First-principles data

Q: What does LDA give for a (010)-oriented surface of nisbite (NiSb2) (d_slab = 12.5 Å) (remark: doubtful: it includes the strain energy of another functional's geometry)?
A: The specific surface energy is 1.04 J m⁻².

Task: estimate the LDA result for the ilmenite-type MgSnO3(0001) surface (space group R-3) (d_slab = 9.3 Å).
Answer: ionization potential (IP) 6.30 eV

Task: estimate the LAK result for the wurtzite InN(11-20) surface (d_slab = 9.0 Å).
Answer: ionization potential (IP) 5.58 eV

Task: estimate the PBEsol result for Ag1 F2 Li1 (space group R-3m).
Answer: cell volume per atom 11.7 Å³/atom

Q: What does LDA+SOC give for a two-dimensional crystal of Te2 Zr1 (space group P-3m1) (number of layers: 1)?
A: The average DOS within approximately ±0.2 eV of the Fermi level is 0.366 states/eV per atom.

Q: What does PET-MAD-S 1.6 (machine-learned potential) give for a two-dimensional crystal of Pt3 S4 Se2 (remark: doubtful: the cell and its end members may not have kept one structure)?
A: The mixing enthalpy ΔH_mix with respect to PtSe2 and PtS2 in the same 2D structure is 6.263 meV per atom.

Task: estimate the rev-vdW-DF2 result for a sheet of CuTe2Cl (space group P21/c) (3 layers).
Answer: conduction band minimum below the vacuum level 4.65 eV

Q: What does r2SCAN give for Pb3 S1 Se4 Sn2 (space group Cm)?
A: The theoretical VBM–CBM gap is 0.34 eV.

Task: estimate the LDA result for the rutile VO2(001) surface (space group P42/mnm) (d_slab = 5.6 Å) (remark: doubtful: it includes the strain energy of another functional's geometry).
Answer: specific surface energy 1.66 J m⁻²

Task: estimate the PBE result for a neutral V_B center (site 2 of 2) in B2 Co1 Fe1 (space group Pmn21) (supercell size: 32 atoms).
Answer: max. displacement of host atoms 0.111 angstrom

Q: What does r2SCAN give for Ag8 Cd1 Li4 Mg2 Zn1 (space group P2/m) (remark: doubtful: it includes the strain energy of another functional's geometry)?
A: The formation enthalpy is -0.17 eV atom⁻¹.

Task: estimate the PBEsol result for NiCu2 (space group Immm).
Answer: Fermi-surface average of vF 4.692 10⁵ m/s

Task: estimate the PBE result for Bi1 K2 Rb1 (space group Fm-3m).
Answer: formation enthalpy -0.36 eV atom⁻¹

Task: estimate the SevenNet-0+D3(BJ) (machine-learned potential) result for tausonite (SrTiO3).
Answer: cell volume per atom 12.0 Å³/atom
Experiment gives it a volume of 11.91 Å³/atom (diffraction).

Q: What does WC give for the WC-type MoP(11-20) surface (d_slab = 6.4 Å) (remark: doubtful: it includes the strain energy of another functional's geometry)?
A: The specific surface energy is 2.61 J m⁻².

Q: What does WC give for the (100) surface of La2Si3N4O3 (space group P-421m) (3.9 Å film)?
A: The theoretical VBM–CBM gap is 2.66 eV.

Q: What does MACE-MPA-0 (machine-learned potential) give for a neutral V_Al center (next to 8 Al, 3 Ti and 1 W) in Al6 Ti1 W1 (space group C2/m) (pure-element reservoirs, 24-atom supercell)?
A: The defect formation enthalpy ΔHf is 1.94 eV.

Q: What does PBE give for a sheet of WMoSe4?
A: The ionization potential (IP) is 5.18 eV.

Task: estimate the PBE result for Br1 Cl1 Li2 (space group P4/mmm).
Answer: lattice parameter a 3.781 angstrom and cell length c 5.327 angstrom

Task: estimate the PET-OMAD-S+D3(BJ) (machine-learned potential) result for Bi1 Sb3 Se2 Te4 (space group Pm).
Answer: softest optical mode frequency at q = 0 (negative if unstable) 49.60 cm⁻¹

Q: What does r2SCAN give for the H3 Li1 Mg1(11-20) surface (space group R3c) (d_slab = 7.4 Å)?
A: The ionization potential (IP) is 5.65 eV.

Q: What does PET-OMat-S (machine-learned potential) give for the S2 Ti1 Zr1(110) surface (space group P4mm) (d_slab = 9.8 Å)?
A: The specific surface energy is 0.51 J m⁻².

Task: estimate the PBEsol result for the (11-20) surface of MnFeNi (space group P3m1) (3.6 Å film) (remark: doubtful).
Answer: specific surface energy 3.22 J m⁻²

Q: What does PBEsol+D3 give for a sheet of CdHgBr4 (space group C2/m) (1 layer)?
A: The ionization potential (IP) is 7.02 eV.